First-principles data

Compound; Space group; System; Theory; Atomic volume [Å3/atom]; observed
CuPt-ordered GaInAs2; R3m; under biaxial strain of +4.5% in the (0001) plane; GGA-PBE; 28.9; -
Cd2HgS3; P3m1; -; PET-OMat-S+D3(BJ) (machine-learned potential); 25.4; -
hexagonal Mn6DyGe4Si2; P6/mmm; -; GGA-PBE; 14.1; -
rhombohedral Sn5C4Ge; R3m; -; rev-vdW-DF2; 18.4; -
orthorhombic In3N2As; Imm2; under biaxial strain of -1% in the (001) plane; GGA-PBEsol; 18.8; -
PbZnSe2; R-3m; at 1 GPa; MACE-MPA-0 (machine-learned potential); 23.7; -
R8 Si; R-3; -; GGA-PBE; 18.2; Si (Fd-3m): volume 20.02 Å³/atom (diffraction)
cubic Zn2NiSc; Fm-3m; -; MACE-MPA-0 (machine-learned potential); 14.9; -
rhombohedral Ga2In2SSe3; R3m; under biaxial strain of +0.8% in the (0001) plane; PET-OMAD-S+D3(BJ) (machine-learned potential); 24.6; -
zinc-blende ZnSe; F-43m; -; PBE+D4; 22.7; volume 22.76 Å³/atom (diffraction)
monoclinic AlIn6As7; Cm; +1.6% [100] uniaxial strain; MACE-MPA-0 (machine-learned potential); 28.8; -
CuSe; Cmcm; +0.75% uniaxial strain along [001]; r²SCAN; 19.8; unstrained CuSe (P63/mmc): volume 19.31 Å³/atom (diffraction)
zinc-blende GaP; F-43m; +0.8% biaxial strain in the (001) plane; GFN1-xTB (tight binding); 22.7; unstrained GaP (F-43m): volume 20.24 Å³/atom (diffraction)
hexagonal AlRh; P-6m2; -; GGA-PBE; 14.3; -
rhombohedral Ge; R-3; under an applied pressure of 8 GPa; PBE+D3(BJ); 18.8; Ge (Fd-3m) at ambient pressure: volume 22.64 Å³/atom (298 K, diffraction)
orthorhombic Ge5Si3; Pmm2; -; GFN1-xTB (tight binding); 23.4; -